First-principles data

According to MACE-MPA-0 (machine-learned potential), Mg8Se2Te3S3 in Pm has a G_Hill of 16.82 GPa, a Young's modulus (Voigt–Reuss–Hill average) of 44.94 GPa, a Voigt-Reuss-Hill Poisson ratio ν_VRH of 0.336, a polycrystalline longitudinal sound velocity of 4.717 km s⁻¹, a polycrystalline transverse sound velocity of 2.345 km s⁻¹ and a Debye temperature ΘD from the average sound velocity of 257.4 K. At the DFT (PBE) level, Cs2MoZnF6 in Fm-3m, cubic shows a V/N of 23.9 Å³/atom. According to DFT (PBE), NaNO3 in R32, rhombohedral (+6.75% shear, axes [1-100] and [0001]) has a mean nearest-neighbor separation of 1.496 angstrom, a shortest O nearest-neighbour distance of 1.268 angstrom and a largest O–ligand distance in the first coordination shell of 1.268 angstrom. At the DFT (PBEsol) level, TiCrC2 in R-3m, rhombohedral (+1.5% isotropic strain within the (0001) plane) shows a unit-cell edge length a of 2.974 angstrom, a c of 14.29 angstrom, a theoretical density of 5.637 g/cc, a mean nearest-neighbor separation of 2.072 angstrom, a shortest Ti nearest-neighbour distance of 2.127 angstrom and a largest Ti–ligand distance in the first coordination shell of 2.127 angstrom. According to PET-OMat-S (machine-learned potential), HfWMo2N4 in P2/m, monoclinic (remark: without LO-TO splitting) has an ω_max(Γ) of 572 cm-1. At the PET-OMAD-S (machine-learned potential) level, Sb2AlAs3 in I-4m2, tetragonal shows a heat of formation of 0.16 eV per atom. At the r2SCAN meta-GGA level, Zr2WTiSi4 in Pm, monoclinic shows a V/N of 15.9 Å³/atom. According to DFT-LDA, ScBi2SbS6 in R3m, rhombohedral has a mh* (harmonic average over directions) of 0.350 m0. At the PBE+D3(BJ) level, HfPtSe4 in C2/m (+3.6% biaxial strain in the (100) plane) shows a V/N of 23.5 Å³/atom. According to revTPSS, InAl3O6 in R3 has a V/N of 9.6 Å³/atom. According to DFT (PBEsol), hexagonal YAlO3 in P63/mmc (-2.4% uniaxial strain along [1-100]) has a V/N of 11.6 Å³/atom. Experiment gives unstrained YAlO3 (P63/mmc) a volume of 12.34 Å³/atom (diffraction). At the DFT (PBEsol) level, Hf3ZrTi2N6 in P-1 (remark: doubtful: it relaxed to a cell whose proportions differ from the given one's by over 8%) shows a Debye temperature ΘD from the average sound velocity of 609.3 K.